Measurements on TiTe2 (P-3m1) find a resistivity of 439 μΩ cm (single crystal, 295 K). 1T-TiTe2 (P-3m1) was studied in PBEsol with spin–orbit coupling, where its resistivity ρa at T = 300 K equals 39 uOhm cm and its resistivity ρc at T = 300 K equals 94 uOhm cm. Within r2SCAN, ZrCo2Si2 (I4/mmm) is found to have a resistivity ρa at T = 300 K of 18 uOhm cm and a resistivity ρc at T = 300 K of 7.5 uOhm cm. Within r2SCAN, YAuSn (P63mc) is found to have a resistivity ρa at T = 300 K of 38 uOhm cm and a resistivity ρc at T = 300 K of 120 uOhm cm. Within r2SCAN, ThRhGa (P-62m) is found to have a resistivity ρa at T = 300 K of 60 uOhm cm and a resistivity ρc at T = 300 K of 36 uOhm cm. CaNi2Zn3 (P6/mmm) was studied in r2SCAN, where its resistivity ρa at T = 300 K equals 28 uOhm cm and its resistivity ρc at T = 300 K equals 9.8 uOhm cm. Within PBEsol, Ba4Nb14O23 (Cmmm) is found to have a resistivity ρa at T = 300 K of 240 uOhm cm, an electrical resistivity along the b axis at 300 K of 130 uOhm cm and a resistivity ρc at T = 300 K of 33 uOhm cm. Within r2SCAN, Zr3TiN4 (R-3m) is found to have a resistivity ρa at T = 300 K of 22 uOhm cm and a resistivity ρc at T = 300 K of 21 uOhm cm. BaAuSn3 (I4mm) was studied in PBEsol with spin–orbit coupling, where its resistivity ρa at T = 300 K equals 15 uOhm cm and its resistivity ρc at T = 300 K equals 77 uOhm cm. Ca2Ni3Cu (R-3m) was studied in r2SCAN, where its resistivity ρa at T = 300 K equals 23 uOhm cm and its resistivity ρc at T = 300 K equals 20 uOhm cm. Within r2SCAN, Pt2PdIn (P4/mmm) is found to have a resistivity ρa at T = 300 K of 18 uOhm cm and a resistivity ρc at T = 300 K of 22 uOhm cm. Zr5Sn3N (P63/mcm) was studied in r2SCAN, where its resistivity ρa at T = 300 K equals 110 uOhm cm and its resistivity ρc at T = 300 K equals 52 uOhm cm. Zr3Ni4Ge4 (Immm) was studied in r2SCAN, where its resistivity ρa at T = 300 K equals 28 uOhm cm, its electrical resistivity along the b axis at 300 K equals 38 uOhm cm and its resistivity ρc at T = 300 K equals 210 uOhm cm. Ba2IrO3 (Immm) was studied in PBEsol with spin–orbit coupling, where its resistivity ρa at T = 300 K equals 5.4 uOhm cm, its electrical resistivity along the b axis at 300 K equals 460 uOhm cm and its resistivity ρc at T = 300 K equals 2200 uOhm cm. Fe2Zn (P-3m1) was studied in PBEsol, where its resistivity ρa at T = 300 K equals 7.8 uOhm cm and its resistivity ρc at T = 300 K equals 9.7 uOhm cm. Within r2SCAN, DyPdIn (P-62m) is found to have a resistivity ρa at T = 300 K of 86 uOhm cm and a resistivity ρc at T = 300 K of 32 uOhm cm. Within r2SCAN, Sc2AsTe (R-3m) is found to have a resistivity ρa at T = 300 K of 20 uOhm cm and a resistivity ρc at T = 300 K of 47 uOhm cm.